Computed values

Q: What does optB86b-vdW give for cubic BaF2?
A: The computed minimum direct band gap is 6.83 eV.
As measured, it has a smallest direct gap of 11.0 eV (fluorite, single crystal, Γ15-Γ1 interband transition, above exciton peak, reflection spectra).

Q: What does G0W0@HSE06 give for SrHI3O9 in P21/c (on the r2SCAN structure)?
A: The computed band gap Eg is 5.76 eV.

Q: What does DFT-LDA give for LiGdF4 in I41/a?
A: The bulk elastic modulus is 93 GPa.
Experiment gives it a bulk modulus of 76 GPa (Birch-Murnaghan fit).

Task: estimate the r2SCAN+D3 result for chalcopyrite AgGaSe2 in I-42d.
Answer: E_form -0.52 eV atom⁻¹
When AgGaSe2 (I-42d) is measured, the formation enthalpy is -239.4 kJ/mol (298 K, EMF).

Task: estimate the DFT-LDA result for V2CAs MAX phase.
Answer: P-wave velocity 7.70 km/s, shear sound velocity 4.39 km/s and Debye temperature TD 643 K
When it is measured, the Debye temperature is 444 K (211 MAX phase, calorimetric).

Q: What does HSE06 hybrid DFT give for demicheleite-(Cl) (BiSCl) in Pnma?
A: The E_form is -0.67 eV atom⁻¹.
As measured, it has a formation enthalpy of -207.5 kJ/mol (powder, 298 K, decomposition pressure measurements).

Q: What does GGA-PBE give for CaF2 in Fm-3m?
A: The frequency of the q = 0 transverse optical mode is 228 cm-1.
As measured, it has a zone-centre TO phonon of 272 cm⁻¹ (fluorite, 100 K).

Task: estimate the PBE0 result for BeAlSiO4(OH) in P21/c.
Answer: computed minimum direct band gap 8.43 eV